[DFT-PBEsol] MgFeGa4O8 (space group F-43m), at 9 GPa: theoretical VBM–CBM gap = 0.00 eV
[PW91] FeMnLiNi (space group Pmmm): N(E) within ~0.2 eV of E_F = 0.753 states/eV per atom, mean Fermi speed = 2.979 10⁵ m/s, spin polarisation near the Fermi level = -59.32 %, max. atomic spin moment m_s = 3.388 μB
[DFT-PBEsol] HfZrTiN3 (space group P3m1): formation energy per atom = -1.94 eV/atom
[DFT (LDA)] NbZrHfS6 (space group P3m1), biaxially strained by +2.4% in the (0001) plane, cell otherwise fixed: theoretical VBM–CBM gap = 0.00 eV
[PBE+D3(BJ)] zirconium(IV) sulfide (space group P-3m1), biaxially strained by -2.25% in the (0001) plane, cell otherwise fixed: static dielectric constant κ = 39.1 [expt.: unstrained ZrS2 (P-3m1): static permittivity 34.5 (in the basal plane, infrared reflectivity)]
[PBE+D3(BJ)] Ga8Se5S3 (space group P3m1), +0.5% biaxial strain in the (0001) plane: mean atomic volume = 23.6 Å3/atom
[DFT (LDA)] Ga2PdSi2 (space group P-3m1): theoretical VBM–CBM gap = 0.00 eV
[rVV10] rock-salt indium(III) nitride: mean atomic volume = 13.4 Å3/atom [expt.: InN (P63mc): volume 15.39 Å³/atom (diffraction)]
[DFT-PBE] Ti2Hf2C3N (space group R3m): cell parameter a = 3.176 Å, lattice constant c = 30.88 Å, volumetric mass density = 9.282 g/cm³, mean distance to the closest neighbouring atom = 2.215 Å, min. N–1NN distance = 2.251 Å, maximum first-shell N–neighbour separation r_max = 2.265 Å
[DFT (LDA)] AlGaSc2O6 (space group Cm): mean atomic volume = 10.6 Å3/atom
[DFT-PBE] wurtzite CdSe (space group P63mc), +0.8% biaxial strain in the (11-20) plane: mean atomic volume = 30.0 Å3/atom [expt.: unstrained CdSe (P63mc): volume 28.05 Å³/atom (diffraction)]
[DFT-r2SCAN] ZrPtSi (space group F-43m), on the lattice of TiPtSi: theoretical VBM–CBM gap = 1.73 eV
[GFN1-xTB (tight binding)] In4P2AsSb (space group R3m) (remark: without LO-TO splitting): highest-frequency Γ mode without LO–TO splitting = 330 cm-1
[DFT-PBEsol] AlInAsSb (space group Pmm2), uniaxially strained by +2.4% along [001]: mean atomic volume = 28.7 Å3/atom
[DFT-PBE] Al2InP3 (space group P3m1): cell parameter a = 3.995 Å, lattice constant c = 9.807 Å, volumetric mass density = 3.205 g/cm³, mean distance to the closest neighbouring atom = 2.407 Å, min. Al–1NN distance = 2.367 Å, maximum first-shell Al–neighbour separation r_max = 2.425 Å
[r2SCAN+rVV10] V2NdCaO5 (space group P4/mmm), lattice parameters set to BaNdV2O5 values: spin polarisation near the Fermi level = 82.48 %, max. atomic spin moment m_s = 2.824 μB